First-principles data

[HSE12] MgGa2Te4 [C2]: calculated Eg = 2.50 eV
[r2SCAN+rVV10] C5H4F2OS2 [C2/c], +1% biaxial strain in the (100) plane: average electron effective mass = 2.77 m0
[DFT-PBEsol] trigonal Mg2SrSb2O8 [No. 147], with the lattice vectors of SrMg2P2O8 (remark: doubtful): directionally averaged hole effective mass (harmonic mean) = 5.148 m0
[DFT-PBEsol] Sc6Ni2Ru3 [Immm]: DOS near EF (about ±0.4 eV) = 0.538 states/eV per atom, VRH shear modulus G = 47.02 GPa, Hill-averaged Young's modulus = 125.1 GPa, νH = 0.330, vL (polycrystal) = 5.474 km/s, polycrystalline shear wave velocity = 2.758 km/s
[DFT-HSE06] monoclinic Sn4Zn2Ba3 [No. 12]: DOS near EF (about ±0.2 eV) = 0.195 states/eV per atom
[PET-MAD-S 1.6+D3(BJ) (machine-learned potential)] triclinic C7H6N4Se3 [No. 2]: bulk modulus K = 8 GPa
[r2SCAN+rVV10] PbC2O4 [C2/c], +0.8% biaxial strain in the (010) plane (remark: doubtful): directionally averaged hole effective mass (harmonic mean) = 1.691 m0
[DFT-HSE06] BaAg2SiO3Se [Cmm2], -1% biaxial strain in the (100) plane: distance from Ba to its farthest first-shell neighbor = 2.836 Å, ε⊥ (normal to the (100) plane) = 0.910 %
[r2SCAN+rVV10] C3S8 [P-1]: V/N = 20.3 Å^3/atom; vs experimental value: volume 20.98 Å³/atom (diffraction)
[DFT-HSE06] monoclinic Ga6As5Sb [No. 6]: calculated Eg = 0.82 eV
[PBEsol+DMFT] Co2AlIn [P-3m1]: largest screened d-shell local moment in the paramagnetic phase = 0.363 Bohr magnetons, largest instantaneous d-shell moment m_inst = 1.382 Bohr magnetons, quasiparticle mass enhancement 1/Z = 1.661
[PET-OMat-S (machine-learned potential)] tetragonal GaIr2Ti [No. 139]: V/N = 14.6 Å^3/atom
[PET-MAD-S 1.6+D3(BJ) (machine-learned potential)] monoclinic CCl3F3Si [No. 12]: ΔHf = -1.59 eV atom⁻¹
[DFT-PBEsol] cubic FeCrV2 [No. 225]: DOS near EF (about ±0.2 eV) = 0.503 states/eV per atom, VRH shear modulus G = 117.5 GPa, Hill-averaged Young's modulus = 305.6 GPa, elastic constant C11 = 507.8 GPa, elastic constant C12 = 128.2 GPa, elastic constant C44 = 84.40 GPa
[PET-OMat-S (machine-learned potential)] tetragonal Li4Pt5 [No. 139]: bulk modulus K = 112 GPa
[optB88-vdW] cubic CdLiRb2F6 [No. 225]: V/N = 15.2 Å^3/atom